Simulation summary

| Compound | Symmetry | Case | Theory | Remark | Result | expt. |
|---|---|---|---|---|---|---|
| Gd2NCl3 | Ibam | - | PBE | - | density 5.32 g/cm³; energy above competing phases 21 meV/atom; cohesive energy 4.96 eV/atom | - |
| Cs3MgBr4Cl | I4/mcm | - | HSE06 | - | computed band gap 5.48 eV | - |
| TaOsIr | Pnma | - | PBE | - | magnetic moment 0.00 μB per atom | - |
| rubidium tetrafluoroaurate (RbAuF4) | P4/mbm | - | r2SCAN | - | magnetic moment 0.00 μB per atom | - |
| HoAsSe | Pnma | - | r2SCAN | 4f moments left out | magnetic moment 0.00 μB per atom | - |
| MnThF6 | Fm-3m | - | r²SCAN+U | - | volume 20.6 Å³ per atom | - |
| lithium pertechnetate (LiTcO4) | P2/c | nonmagnetic calculation | r2SCAN | - | volume 11.0 Å³ per atom | - |
| TlCu2NbS4 | Ama2 | - | DD-r²SCANH with spin-orbit coupling | - | computed band gap 2.38 eV | - |
| PdCrF6 | P-1 | - | r²SCAN+U+rVV10 | - | formation energy -2.22 eV per atom | - |
| NaMnSi2O6 | C2/c | - | r²SCAN+U | - | volume 10.6 Å³ per atom | volume 10.60 Å³/atom (diffraction) |
| Hf2Pd | I4/mcm | - | PBE | - | density 12.91 g/cm³; energy above competing phases 70 meV/atom; cohesive energy 5.95 eV/atom; states at Fermi level 0.95 per eV per atom | - |
| magnesium iodide (MgI2) | P63mc | - | HSE06 | - | computed band gap 4.34 eV | - |